| crystal | space group | case | functional | atomic volume [Å³/atom] | measured |
|---|---|---|---|---|---|
| Cu3Zn2Al5 | Cm | -1.2% uniaxial deformation along [001] | DFT-LDA | 14.0 | - |
| Sb2STe2 | R3m | at 1.5 GPa | PBE+D3(BJ) | 27.5 | - |
| Sc2Ge2Te5 | P-3m1 | (11-20) plane strained biaxially by +1% | r2SCAN+rVV10 | 29.1 | - |
| PbMg5SeTe5 | P3m1 | - | MACE-MPA-0 (machine-learned potential) | 35.3 | - |
| ordered Mg1.5Zn0.5SiO4 | R-3m | (0001) plane strained biaxially by +1.6% | rigid-ion Morse (force field) | 9.8 | - |
| Ge2STe | Cm | -1% biaxial strain in the (001) plane | DFT (PBE) | 24.8 | - |
| RuCo2NiSi8 | P2/m | (001) plane strained biaxially by -1% | PET-OMat-S (machine-learned potential) | 13.5 | - |
| TiTaNi2Si4 | P2/m | - | MACE-MPA-0 (machine-learned potential) | 13.6 | - |
| YAlPAs | R3m | - | SCAN | 26.8 | - |
| hexagonal cadmium sulfide | - | (0001) plane strained biaxially by +1.5% | SevenNet-0 (machine-learned potential) | 26.7 | unstrained CdS (P63mc): volume = 25.12 Å³/atom (diffraction) |
| ThCr2Si2-type LaPd2As2 | - | - | DFT (PBE) | 19.9 | - |
| ScVMo2 | P2/m | - | DFT (PBEsol) | 15.7 | - |